formula & symmetry & system & theory & calculated smallest direct gap [eV] & observed \\
\hline
O8 Pb1 Rb2 Se2 & R$\bar{3}$m, rhombohedral & - & DD-RSH-CAM & 7.564 & - \\
indium aluminum nitride InAl$_2$N$_3$ & P3m1, trigonal & uniaxial strain ε = -2% along [0001] & GLLB-SC & 2.566 & - \\
cesium lithium aluminum chloride Cs$_2$LiAlCl$_6$ & Fm$\bar{3}$m, cubic & +2.25% biaxial strain in (111), no Poisson relaxation & DFT (LDA) & 3.608 & - \\
ordered In$_{0.2}$Ga$_{0.2}$Al$_{0.6}$As & R3m, rhombohedral & - & HISS & 1.637 & - \\
Mg2 Pb1 Sb4 Si1 & I$\bar{4}$, tetragonal & - & HSE12 & 1.103 & - \\
cesium hexafluorostannate & P$\bar{3}$m1, trigonal & - & revPBE0+SOC & 8.714 & - \\
Sr4SeTe3 & Cmmm & on the lattice of Ca4SeTe3 & DFT-HSE06 & 2.051 & - \\
MgZnO2 & P-4m2 & -4.5% biaxial strain in the (001) plane, other dimensions held & DFT-PBEsol & 1.815 & MgZnO2 (alloy, P63mc): band gap 4.5 eV (film) \\